Computed values

ScIn3Si4O14 in C2 by r2SCAN (remark: doubtful: it includes the strain energy of another functional's geometry) => energy of mixing from In2Si2O7 and Sc2Si2O7 in the C2/m structure 1.957 meV/atom
Al2GaInSc4O12 in R3 by MACE-MPA-0+D3(BJ) (machine-learned potential) => shear modulus (Hill average) 89.00 GPa, Young's modulus (Hill average) 229.4 GPa, elastic constant C11 335.7 GPa, elastic constant C12 154.8 GPa, elastic constant C13 107.2 GPa, elastic constant C33 250.1 GPa
WMoO<sub>6</sub> in #26, ultrathin sheet, 2 monolayers by PBE (remark: doubtful) => ionization energy 8.79 eV
InN, O substituting for N, on 1 of 18 sublattice sites by PBE => substitution energy -2.62 eV
rhombohedral Al4C3 in R-3m by PBE => lattice constant a 3.360 Å, lattice constant c 25.16 Å; vs lab value: a = 3.33, c = 24.89 Å (9R, X-ray diffraction)
NiPS<sub>3</sub> in #12, ultrathin sheet, 2 monolayers by r2SCAN (remark: not the ground state) => ionization energy 5.62 eV; vs lab value: NiPS3 (C2/m): ionisation energy = 6.2 eV (UV photoelectron spectroscopy)
HfTaV<sub>4</sub> in #216, Ti substituting for Ta, on 1 of 4 sublattice sites by PBE => substitution energy 0.55 eV
BaSn5 in P6/mmm, Sr substituting for Ba, 25% Sr by PBEsol (remark: doubtful) => density of states within about 0.4 eV of the Fermi level 0.494 states/eV per atom